DFT results

formula & space group & system & lab value & functional & remark & average volume per atom [Å³/atom] \\
\hline
ordered Sc4RuZn0.5Cd0.5 & #139 & - & - & PET-OMat-S (machine-learned potential) & - & 21.0 \\
BaIn2B2O7 & #63 & - & - & DFT (PBEsol) & - & 14.0 \\
ZrSn2S4Se2 & #12 & - & - & PET-MAD-S 1.6+D3(BJ) (machine-learned potential) & - & 24.0 \\
Na2Mg2AsP & P-4m2 & - & - & DFT (PBEsol) & - & 21.9 \\
Mg5Sn2 & C2/m & - & - & GAM & - & 22.9 \\
Hg3Mg5S7Se & P3m1 & - & - & r2SCAN meta-GGA & - & 24.3 \\
LaPdAs & #109 & - & - & r2SCAN+rVV10 & - & 22.5 \\
Sn2GeTe3 & #71 & - & - & SOGGA & - & 28.7 \\
ZnWO4 & P2/c & at 20 GPa & ZnWO4 (P2/c) at ambient pressure: volume = 11.07 Å³/atom (293 K, diffraction) & MACE-MPA-0+D3(BJ) (machine-learned potential) & - & 10.3 \\
ordered Ta0.625Nb0.375 & #123 & (001) in-plane biaxial strain of +0.75% & - & r2SCAN meta-GGA & - & 18.2 \\
ordered PbSe0.5Te0.5 & #227 & - & - & DFT (PBEsol) & - & 30.8 \\
NiBiNO & #129 & under 12 GPa & - & r2SCAN meta-GGA & - & 12.3 \\
MgNiZn10 & #44 & - & - & PET-OMat-S (machine-learned potential) & - & 14.6 \\
Ti4AuAsO2 & #187 & - & - & MACE-MPA-0 (machine-learned potential) & doubtful: it relaxed to a cell whose proportions differ from the given one's by over 8% & 13.1 \\
BaFePtO6 & #163 & moments aligned ferromagnetically & - & r2SCAN-L & - & 14.4 \\
Zn6SSe2Te3 & #38 & - & - & DFT (PBEsol) & - & 24.5 \\
WP2 & #140 & - & WP2 (Cmc21): volume = 14.64 Å³/atom (diffraction) & DFT (PBEsol) & - & 14.3 \\
Cd6S2Se3Te & #6 & +0.8% strain applied along the [001] axis & - & r2SCAN meta-GGA & - & 28.8 \\
Al8C2S7O & #8 & (010) in-plane biaxial strain of +1.5% & - & MACE-MPA-0 (machine-learned potential) & - & 19.4 \\
Lu6O6SeS2 & P-31m & - & - & r2SCAN meta-GGA & - & 15.8 \\
F & #166 & under 2 GPa & - & DFT-LDA & - & 10.3 \\
Pu2C3-type Y2C3 & - & +1.6% strain applied along the [001] axis & - & DFT (PBEsol) & - & 13.6 \\
Mo4ZrSTe9 & #8 & - & - & rVV10 & - & 26.7 \\
Cd6Si2NF & #225 & - & - & r2SCAN meta-GGA & - & 19.4 \\